[MACE-MPA-0 (machine-learned potential)] SnGeSi₂O₈ in C2, (001) biaxial strain, ε = +3.6%: volume per atom = 17.7 Å3/atom
[GGA-PBEsol] iron diantimonide (FeSb₂) in I4/mcm, uniaxial [001] strain of +1%: volume per atom = 18.7 Å3/atom; vs lab value: unstrained FeSb2 (Pnnm): volume 20.32 Å³/atom (diffraction)
[rVV10] MnNBr in P6̄m2 (remark: not the ground state): volume per atom = 18.8 Å3/atom
[GGA-PBEsol] LuNbSi₂ in Pmc2₁ (remark: doubtful: it includes the strain energy of another functional's geometry): ΔH_f = -0.72 eV atom⁻¹
[GGA-PBEsol] delafossite copper(I) aluminate in R3̄m, (0001) biaxial strain, ε = +0.8%: volume per atom = 10.1 Å3/atom; vs lab value: unstrained CuAlO2 (R-3m): volume 10.04 Å³/atom (diffraction)
[GGA-PBEsol] CrTiWN₃ in P3̄m1: ΔH_f = -0.86 eV atom⁻¹
[LDA] GaAlAsSb in P3m1, (0001) biaxial strain, ε = -1%: length of lattice vector a = 4.075 Å, lattice parameter c = 6.820 Å, ρ_calc = 4.968 g/cm^3, mean nearest-neighbour (NN) spacing = 2.473 Å, shortest Ga–neighbor distance in the first coordination shell = 2.435 Å, longest Ga bond length in the first coordination shell = 2.552 Å
[GGA-PBE] CuZrWO₆ in P4₂nm: net spin moment = 0.11 μB/atom